Simulation summary

K₄Ge(P₂S₆)₂ (C2/c, #15) / rVV10 / a-axis lattice constant: 11.955 angstrom / b: 7.758 angstrom / unit-cell edge length c: 23.324 angstrom / angle β between lattice vectors a and c: 99.30 deg
γ-CuI (F-43m) / GGA-PBEsol (remark: of the electrons alone, at long wavelengths) / refractive index: 2.59 / birefringence: 0.000; vs observed: refractive index 2.346 (at 589 nm, 298 K)
fluorite-type LuH2 (Fm-3m) / PBE0 / atomic volume: 10.6 A^3/atom; vs observed: volume 10.62 Å³/atom (diffraction)
vacancy-ordered double perovskite Rb2TeBr6 (Fm-3m), on the r2SCAN+rVV10 structure / r²SCAN+rVV10 with independent particles and HSE06's gap, where absorption reaches 1 per μm (remark: by direct transitions alone, 0.34 eV above the indirect gap) / calculated optical band gap energy: 2.76 eV; vs observed: optical gap 2.0 eV (300 K, diffuse reflectance)
Tl2TeBr6 (P4/mnc) / HSE06+D3 (remark: D3 may have made this false) / calculated lowest direct bandgap: 2.85 eV; vs observed: optical gap 2.06 eV (optical)
CsAg₅Te₃ (P4₂/mnm, #136) / vdW-DF2 / atomic volume: 32.1 A^3/atom; vs observed: volume 27.51 Å³/atom (diffraction)
cubic rubidium hexabromostannate, geometry from r2SCAN plus rVV10 nonlocal correlation / G0W0 from r²SCAN / calculated lowest direct bandgap: 3.51 eV
beryllonite (sodium beryllium phosphate) / B3LYP / a-axis lattice constant: 8.200 angstrom / b: 7.868 angstrom / unit-cell edge length c: 16.470 angstrom / angle β between lattice vectors a and c: 119.77 deg
ZnSc2S4 (Fd-3m) / LDA / atomic volume: 19.4 A^3/atom
CsCl-type TiFe / optB88-vdW / site-resolved spin magnetic moment of Ti: 0.00 Bohr magnetons / site-resolved spin magnetic moment of Fe: 0.00 Bohr magnetons
C15 cerium dialuminide / vdW-DF3-opt2 / atomic volume: 20.7 A^3/atom; vs observed: volume 21.74 Å³/atom (diffraction)
monoclinic Cu₆Sn₅ / revPBE / formation energy from the elements: 0.00 eV/atom; vs observed: formation enthalpy -77.4 kJ/mol (η', 298 K)
rock-salt barium sulphide (Fm-3m, #225), geometry from r2SCAN plus rVV10 nonlocal correlation / r²SCAN (remark: of the electrons alone, at long wavelengths) / refractive index: 2.10 / birefringence: 0.000; vs observed: refractive index 2.075 (long-wavelength limit, n infinity)
Tl₂CdSnSe₄ (I-42m, #121) / B3LYP / calculated energy band gap: 1.93 eV; vs observed: band gap 1.39 eV (optical)
chalcopyrite zinc tin phosphide / RPBE / shear modulus (isotropic average): 37.6 GPa / Young's modulus of a randomly oriented polycrystal: 93.0 GPa / ν (polycrystalline): 0.237 / c11: 92.5 GPa / c12: 41.7 GPa / c13: 42.0 GPa
CsBiGeS4 (P21/c), on the r2SCAN+rVV10 structure / G0W0 and the Bethe-Salpeter equation, for the lowest exciton, which may be dark or indirect (remark: estimated for the indirect exciton, with the direct one at 2.90 eV) / calculated optical band gap energy: 2.75 eV; vs observed: CsBiGeS4 (monoclinic): band gap 2.28 eV
Li3N (P6/mmm), on the r2SCAN structure / QSGW / calculated energy band gap: 3.46 eV; vs observed: band gap 2.2 eV (300 K)
H-form tetraphosphorus decaoxide / rVV10 / formation energy from the elements: -1.93 eV/atom; vs observed: formation enthalpy -1505 kJ/mol for P2O5 (from a thermodynamic assessment)
GaCl₃ (gallium(III) chloride) (C2/m, #12) / PBE0 / a-axis lattice constant: 12.911 angstrom / b: 7.513 angstrom / unit-cell edge length c: 7.630 angstrom / angle β between lattice vectors a and c: 127.95 deg
Rb₃Ti₃O(PO₄)₃(P₂O₇) (Pca2₁, #29) / r²SCAN+rVV10 / calculated lowest direct bandgap: 3.15 eV; vs observed: band gap 3.54 eV (orthorhombic, UV-Vis diffuse reflectance)
cubic Cs₂KMnF₆ / r²SCAN+U (remark: in the listed cell's axes, as a mean over any domains of the calculated I4/mmm structure) / c11: 72.6 GPa / c12: 22.4 GPa / c13: 22.4 GPa / c33: 72.6 GPa / c44: 15.2 GPa / c66: 15.2 GPa
pyrochlore lanthanum hafnium oxide / PET-MAD, harmonic, on a structure that the potential relaxed and DFT didn't (remark: without LO-TO splitting) / highest phonon wavenumber at q = 0 (without LO–TO splitting): 748 1/cm; vs observed: highest zone-centre phonon 755 cm⁻¹ (pyrochlore, powder, highest Raman-active mode, F2g, Raman spectroscopy)
AgAsSe₂ (R-3m, #166) / LAK / a-axis lattice constant: 3.965 angstrom / unit-cell edge length c: 20.364 angstrom; vs observed: a = 3.915, c = 20.376 Å (diffraction)
SrMgSnSe₄ (Fdd2, #43) / vdW-DF2 / calculated lowest direct bandgap: 1.45 eV
TaPt₃ (P2₁/m, #11) / PET-OMATPES (a learned potential that was trained on r²SCAN), at its own relaxed structure and not DFT's / formation energy from the elements: -0.77 eV/atom
olivine-type beryllium aluminum oxide, geometry optimized with r2SCAN / QSGW with the vertex / calculated lowest direct bandgap: 11.02 eV; vs observed: band gap 9.0 eV (approximate value)
CoNb₂O₆ (cobalt niobate) (Pbcn, #60) / revPBE+D3 (remark: D3 may have made this false) / high-frequency dielectric constant ε_∞: 7.49
Cr2SiO4 (Fddd) / revPBE+D3 (remark: D3 may have made this false) / atomic volume: 10.7 A^3/atom; vs observed: volume 10.89 Å³/atom (diffraction)
beta-ruthenium tetraphosphide / B3LYP / a-axis lattice constant: 4.786 angstrom / b: 7.254 angstrom / unit-cell edge length c: 7.632 angstrom / lattice angle α: 111.07 deg / angle β between lattice vectors a and c: 90.37 deg / unit cell angle ∠(a, b): 100.50 deg; vs observed: a = 4.713 Å (diffraction, on the paper's own axes)
K₂ReH₉ (potassium nonahydridorhenate(VII)) (P-62m, #189), geometry optimized with r2SCAN / mBJ / calculated energy band gap: 6.66 eV
Ni3P (I-4) / HSE / net magnetization: 0.21 μ_B/atom
KSb₅S₈ (Pc, #7) / BEEF-vdW / a-axis lattice constant: 8.681 angstrom / b: 20.097 angstrom / unit-cell edge length c: 12.710 angstrom / angle β between lattice vectors a and c: 132.71 deg